cesium thallium copper fluoride (Cs2TlCuF6) in Fm-3m, cubic; r2SCAN; D_calc 5.85 g cm⁻³; ΔE vs. competing phases 26 meV per atom; energy of cohesion 3.64 eV per atom
intermetallic Zr3TiNi2 in Fmm2, orthorhombic; r2SCAN; cell volume per atom 17.4 Å³ per atom
niobium ruthenium boride (Nb2RuB6) in P6/mmm, hexagonal; r2SCAN; cell volume per atom 9.0 Å³ per atom
CsZnSb in P63/mmc; HSE06; computed bandgap energy 1.14 eV
Li2MoO4 in Fddd, no spin; r2SCAN; cell volume per atom 15.4 Å³ per atom [experiment: Li2MoO4 (R-3): volume = 13.49 Å³/atom (150 K, diffraction)]
rubidium mercury nickel fluoride (Rb2HgNiF6) in Fm-3m, cubic, transition: Néel; PBE force theorem, Monte Carlo; T_N (magnetic force theorem) 38 K
Fe3O4 in Imma; HSE06; computed bandgap energy 0.82 eV
cesium sodium antimonide (CsNa2Sb) in Pmmn, orthorhombic; r2SCAN; cell volume per atom 39.2 Å³ per atom
cobalt vanadium oxide (Co2V2O7) in C2/m, monoclinic; PBE; cell volume per atom 12.1 Å³ per atom [experiment: Co2V2O7 (P21/c): volume = 11.71 Å³/atom (diffraction)]
NaBa3TaO6 in R-3c; r2SCANh; cell volume per atom 16.5 Å³ per atom
intermetallic YMnCo4 in P6/mmm, hexagonal; r2SCAN; maximum atomic magnetic moment μ_max 3.28 Bohr magnetons; μ0M 1.29 T; abs((N_↑ − N_↓)/(N_↑ + N_↓)) at EF 60 %; FM stabilisation energy against the most favourable competing order 98 meV per magnetic atom
Li4GeS4 in P42/nmc, tetragonal; TASK; computed TASK lowest direct band gap minus fundamental band gap 0.00 eV
zinc indium sulfide (ZnIn2S4) in Imma, orthorhombic; PBE; D_calc 4.50 g cm⁻³; ΔE vs. competing phases 73 meV per atom; energy of cohesion 3.14 eV per atom [experiment: ZnIn2S4 (layered hexagonal): density = 4.38 g/cm³]
titanium chloride (TiCl3) in P-1, triclinic; r2SCAN+rVV10; D_calc 2.50 g cm⁻³; ΔE vs. competing phases 110 meV per atom; energy of cohesion 4.09 eV per atom [experiment: TiCl3 (hexagonal): density = 2.64 g/cm³ (298 K); TiCl3 (phase not stated): cohesive energy = 3.93 eV per atom (heats of formation)]
intermetallic Y3Al in Pm-3m, cubic, (221) surface; r2SCAN; surface energy γ 1.06 J/m2
erbium molybdenum oxide (ErMoO4) in P4/nmm, tetragonal; HSE06 (remark: 4f levels left out); computed bandgap energy 2.77 eV
manganese iron tantalum oxide (Mn2FeTaO6) in R3, rhombohedral; r2SCAN+U; net magnetic moment μ 0.00 Bohr magnetons per atom
intermetallic Li7Sn in R-3m, rhombohedral; PBE; D_calc 1.86 g cm⁻³; energy of cohesion 2.02 eV per atom; density of states at the Fermi level 0.34 per eV per atom
iron vanadium oxide (FeVO3) in R3c, rhombohedral, transition: Néel; PBE force theorem; θCW (magnetic force theorem) -947 K
PdSnF6 in I4/m; r2SCAN; D_calc 4.28 g cm⁻³; ΔE vs. competing phases 22 meV per atom; energy of cohesion 3.78 eV per atom
RbK2NpO4 in P4/mmm; r2SCAN (remark: the magnetic order is undecided); net magnetic moment μ 0.00 Bohr magnetons per atom
actinium vanadium oxide (AcVO4) in I41/amd, tetragonal, temperature: 1200; PET-MAD corrected by r2SCAN, by heating in classical dynamics; temperature of the first symmetry change of the time-averaged structure in molecular dynamics with a DFT-corrected potential 112 K
CaCu5-type ThCo5, double counting: fixed, kelvin: 600; PBEsol+DMFT at 600 K with a fixed double counting, paramagnetic; gap in the paramagnetic DMFT spectral function 0.0 eV; ratio of the DMFT effective mass to the band mass 1.9; Sommerfeld parameter γ per f.u. in dynamical mean-field theory (DMFT) 71.2 mJ/(mol K²); maximum persistent local magnetic moment along one axis in the paramagnetic state (DMFT) 0.6 Bohr magnetons; largest DMFT instantaneous on-site magnetic moment (z component) 1.56 Bohr magnetons
KNiCoF6 in Cccm, transition: Néel; r2SCAN+U fit to orders; Curie–Weiss temperature ΘCW from exchange parameters fitted to magnetic orderings -549 K; magnon bandwidth from energy mapping 109 meV; magnon velocity from energy mapping 29.4 km s⁻¹